Calculated properties

formula & symmetry & system & method & remark & theoretical band gap [eV] & experiment \\
\hline
Ta$_2$NbAsO$_{10}$ & #38 & -1.5% (001) biaxial strain & HSE06@PBE & - & 4.95 & - \\
CdHgS$_2$ & #115 & - & PBE0@PBE & - & 1.87 & - \\
LiBr & #139 & - & HSE06@PBE & - & 5.71 & LiBr (NaCl structure, Fm-3m): band gap = 7.95 eV \\
Pb$_2$SnSeTe$_2$ & #8 & -1.5% (100) biaxial strain & RPBE & - & 0.21 & - \\
InBN$_2$ & #31 & - & GW (G0W0@PBE) & - & 1.95 & - \\
BaZrO$_3$ & #221 & constrained to the BaTiO$_3$ lattice & WC & - & 3.40 & unstrained BaZrO3 (cubic perovskite, Pm-3m): band gap = 4.8 eV (powder, UV-visible spectroscopy) \\
RbLiIBr & #160 & - & B3LYP & - & 5.02 & - \\
Sc$_2$YN$_3$ & #12 & - & PBE & doubtful: the gap is so narrow that the bands may be crossed or inverted & 0.08 & - \\
MoSb$_2$ & #58 & +1.6% (001) biaxial strain & PBEsol & - & 0.00 & - \\
α-PbF$_2$ & #62 & -1% (010) biaxial strain & HSE06@PBE & doubtful: the step to a band edge, which was taken from another method's bands, may not hold here & 5.53 & unstrained PbF2 (CaF2 type, Fm-3m): band gap = 5.0 eV (approximate) \\
SrCdAlSi$_2$ & #156 & - & PBE+D3(BJ) & - & 0.00 & - \\
Ga$_4$AlIn$_3$As$_8$ & #160 & - & HSE06 & - & 1.01 & - \\
MoCoNi2 & Pmmm & - & PBEsol & not the ground state & 0.00 & - \\
WSe$_3$ & #130 & -2% (001) biaxial strain & rev-vdW-DF2 & - & 0.27 & - \\
Ba$_2$ZrPbO$_6$ & #123 & - & r2SCAN & - & 0.87 & - \\
In$_2$GaAlSb$_4$ & #160 & - & r²SCANh & - & 0.30 & - \\